Computed values

DFT-r2SCAN predicts that intermetallic Rh5Cu (space group P4/mmm, #123) (under 16 GPa pressure) has a lowest optical phonon at the zone centre (negative if imaginary) of 103.3 cm⁻¹.

DFT-r2SCAN predicts that intermetallic InTiGa2 (space group P4/mmm, #123) (remark: without LO-TO splitting) has a highest zone-center phonon of 221 cm-1.

DFT-r2SCAN predicts that intermetallic BaCa3Sn2Bi2 (space group Fmmm, #69) has a volume of 31.8 Å³/atom.

DFT (LDA) gives cesium gold iodide (Cs3AuI2) (space group I4/mmm, #139) an elastic constant C13 of 2.24 GPa, an elastic constant C33 of 34.50 GPa, an elastic constant C44 of 1.93 GPa, a Poisson's ratio (Hill average) of 0.323, a longitudinal speed of sound in a polycrystal of 2.028 km/s and a transverse speed of sound in a polycrystal of 1.038 km/s.

DFT-HSE06 predicts that Zr2N2O (space group I4/mmm) (remark: doubtful) has a hole mass (harmonic mean over directions) of 0.713 m_e.

DFT-r2SCAN predicts that intermetallic Zr2CoNi (space group P21/m, #11) (biaxially strained by -1% in the (001) plane) has a density of states within about 0.2 eV of the Fermi level of 0.823 states/eV per atom, an energy relative to the unstrained cell of 1.661 meV/atom and a mean in-plane stress, positive in tension of -1.589 GPa.

r2SCAN+SOC gives LaSc2Si3 (space group P4/mmm) a density of states within about 0.2 eV of the Fermi level of 0.718 states/eV per atom.

DFT-PBEsol predicts that barium sulfide (Ba6S5) (space group C2/m, #12) has a formation energy of -1.93 eV/atom.

PET-OMAD-S (machine-learned potential) gives SrCaLa4C2Sn2 (space group I4/mmm, #139) a shear modulus (Hill average) of 34.57 GPa, a Young's modulus (Hill average) of 85.67 GPa, a highest zone-centre vibration of the computed cell of 402.9 cm⁻¹, a Poisson's ratio (Hill average) of 0.239, a longitudinal speed of sound in a polycrystal of 4.176 km/s and a transverse speed of sound in a polycrystal of 2.446 km/s.

SOGGA11-X gives manganese mercury chloride (MnHgCl2) (space group C2/m, #12) a largest spin moment on one atom of 4.574 μB.

DFT (LDA) predicts that indium niobate (InNbO4) (space group Cmmm, #65) has a calculated band gap of 2.06 eV.

In experiments on CdIn2Te4 (I-4), the volume is 34.10 Å³/atom (diffraction). DFT-PBEsol gives defect stannite cadmium indium telluride a volume of 34.3 Å³/atom.

DFT-r2SCAN predicts that Sc4BiTe4 (space group C2/m) has a volume of 28.5 Å³/atom.

DFT-PBEsol gives AlSr2AsO6 (space group Fm-3m, #225) a lowest optical phonon at the zone centre (negative if imaginary) of 91.86 cm⁻¹, a mean electronic relative permittivity of 4.175, a long-wavelength refractive index (mean over directions) of 2.043 and a birefringence (extraordinary less ordinary index) of 0.000.

r2SCAN+D4+SOC predicts that K2AuBr2Cl2 (space group Cmmm) (-1.5% biaxial strain in the (001) plane, other dimensions held) has a calculated band gap of 0.00 eV.

DFT-r2SCAN predicts that intermetallic TiPd2Zn (space group I4/mmm, #139) has a lattice constant a of 3.953 Å, a lattice constant c of 7.440 Å, a density of 9.316 g/cm³ and a mean distance to the nearest neighbour of 2.714 Å.